Simulation summary

crystal & space group & case & functional & remark & result & experimental value \\
\hline
(010)-oriented Al$_{3}$GaIn$_{2}$P$_{3}$As$_{3}$ surface & Cm & slab thickness = 18.2 Å & r²SCAN & - & surface energy 0.8 J m⁻² & - \\
(11-20)-oriented Bi$_{2}$NiPd surface & P-3m1 & slab thickness = 4.2 Å & GGA-PBE & doubtful: it includes the strain energy of another functional's geometry & surface energy 0.6 J m⁻² & - \\
CdPb$_{2}$S$_{2}$Se & P3m1 & $\mathrm{Bi_{Cd}}$ defect, 1 in every 4 substituted & SevenNet-0 (machine-learned potential) & - & energy of substitution 0.3 eV & - \\
ordered In$_{0.5}$GaAl$_{0.5}$O$_{3}$ & R3 & neutral $\mathrm{Li_{i}}$ defect, 40-atom simulation cell & GGA-PBEsol & - & max. displacement of host atoms 0.287 Å & - \\
rubidium fluoroborate & Cmcm & - & PET-MAD-S 1.6+D3(BJ) (machine-learned potential) & - & volume 17 Å³/atom & RbBF4 (Pnma): volume 15.61 Å³/atom (diffraction) \\
(11-20)-oriented GaCu$_{2}$ScO$_{4}$ surface & P-3m1 & slab thickness = 6.2 Å & GGA-PBEsol & - & surface energy 1.0 J m⁻² & - \\
ZnTe & F-43m & - & HSE06 & - & calculated band gap 2.3 eV & band gap 2.26 eV \\
ordered KI$_{0.25}$Br$_{0.5}$Cl$_{0.25}$ & I4/mmm & - & PET-OMat-S (machine-learned potential) & - & volume 34 Å³/atom & - \\
Mo$_{3}$S$_{4}$SeTe & Cm & 2D form, 1 ML & GGA-PBEsol & doubtful & E$_{vac}$ − E$_{VBM}$ 5.3 eV & - \\
(010)-oriented ScYN$_{2}$ surface & C2/m & slab thickness = 8.3 Å & GGA-PBEsol & - & surface energy 2.5 J m⁻² & - \\
Al$_{2}$CuRh & P4/mmm & neutral $\mathrm{Rh_{Cu}}$ defect, vs. pure elements, 32 atoms/cell & PET-MAD-S 1.6 (machine-learned potential) & - & defect formation energy -1.9 eV & - \\
CsKNO8Br & F222 & - & GGA-PBE & doubtful: the average over energy may be far from the value at the Fermi level itself, and can even change the other way & near-Fermi-level density of states (DOS, window half-width ≈ 0.4 eV) 0.635 states/eV per atom & - \\
(110)-oriented AgLiCl$_{2}$ surface & P4/mmm & slab thickness = 13.3 Å & HSE06@PBE & - & E$_{vac}$ − E$_{VBM}$ 6.0 eV & - \\
ZnNi$_{4}$Zr & F-43m & $\mathrm{Nb_{Zr}}$ defect, 1 in every 4 substituted & GGA-PBEsol & - & energy of substitution 1.2 eV & - \\
ZnBaAsF & P4/nmm & neutral $\mathrm{V_{F}}$ defect, vs. pure elements, 32 atoms/cell & r²SCAN & doubtful & defect formation energy 6.5 eV & - \\
boron nitride & Fmm2 & neutral $\mathrm{V_{B}}$ defect, 24-atom simulation cell, +0.75% equibiaxial strain parallel to (010) & rev-vdW-DF2 & doubtful: the moment doesn't fit the electron count, so bands are partly filled on this k-mesh & total spin moment per cell 2.513 μ_B; maximum spin magnetic moment on a single atom 0.572 μ_B & - \\
(11-20)-oriented InScYN$_{3}$ surface & P3m1 & slab thickness = 5.0 Å & GGA-PBE & - & mean nearest-neighbor separation 2.146 Å; film thickness measured between the outermost atomic centers 3.443 Å; shortest interatomic contact 2.030 Å & - \\
(11-20)-oriented Bi$_{2}$AgCoY$_{2}$ surface & R3m & slab thickness = 4.6 Å & GGA-PBEsol & - & surface energy 1.0 J m⁻² & - \\
PbSO3 & P21/m & (010) surface, 5.4 Å film & HSE06@PBE & - & E$_{vac}$ − E$_{VBM}$ 6.9 eV & - \\
ordered WS$_{1.5}$Se$_{0.5}$ & Cm & 2D form, layer count 2 & HSE06@PBE & doubtful & electron affinity (EA) 3.4 eV & - \\
ZrHf$_{2}$Se$_{6}$ & C2/m & 2D form, layer count 2 & vdW-DF-cx & - & E$_{vac}$ − E$_{VBM}$ 5.6 eV & - \\
ordered InP$_{0.5}$Sb$_{0.5}$ & P3m1 & $\mathrm{Cd_{In}}$ defect (next to 3 P and 1 Sb), 1 in every 18 substituted & GGA-PBEsol & - & near-Fermi-level density of states (DOS, window half-width ≈ 0.4 eV) 0.107 states/eV per atom & - \\
In$_{2}$SbBi & - & 2D form & LDA & - & workfunction 4.8 eV & - \\
(001)-oriented alpha-tungsten silicide surface & - & slab thickness = 15.7 Å & WC & - & near-Fermi-level density of states (DOS, window half-width ≈ 0.2 eV) 0.368 states/eV per atom & - \\
ordered CdS$_{0.5}$Se$_{0.5}$ & P3m1 & - & MACE-MPA-0 (machine-learned potential) & - & volume 28 Å³/atom & - \\
FeB-type MnB & Pnma & (001) surface, 8.2 Å film & LDA & doubtful: it includes the strain energy of another functional's geometry & surface energy 4.1 J m⁻² & - \\
(001)-oriented PtTiSi surface & Pnma & slab thickness = 11.0 Å & GGA-PBEsol & - & calculated band gap 0.0 eV & - \\
(0001)-oriented alpha-quartz silicon(IV) oxide surface & - & slab thickness = 11.0 Å & MS2 & - & E$_{vac}$ − E$_{VBM}$ 8.6 eV & SiO2 (amorphous): ionisation energy 9.4 eV \\
(11-20)-oriented ordered PbS$_{0.5}$Se$_{0.5}$ surface & R-3m & slab thickness = 6.4 Å & SevenNet-0 (machine-learned potential) & - & surface energy 0.4 J m⁻² & - \\
akimotoite (MgSiO3) & R-3 & (10-11) surface, 11.7 Å film & rigid-ion Morse (force field) & - & surface energy 1.7 J m⁻² & - \\
Ga2Al2SiO8 & C2/m & - & GGA-PBE & - & min. optical phonon freq. at Γ (imag. as negative) 106.6 cm⁻¹ & - \\
PtCuAl4 & I422 & (100) surface, 9.2 Å film & GGA-PBE & - & surface energy 1.3 J m⁻² & - \\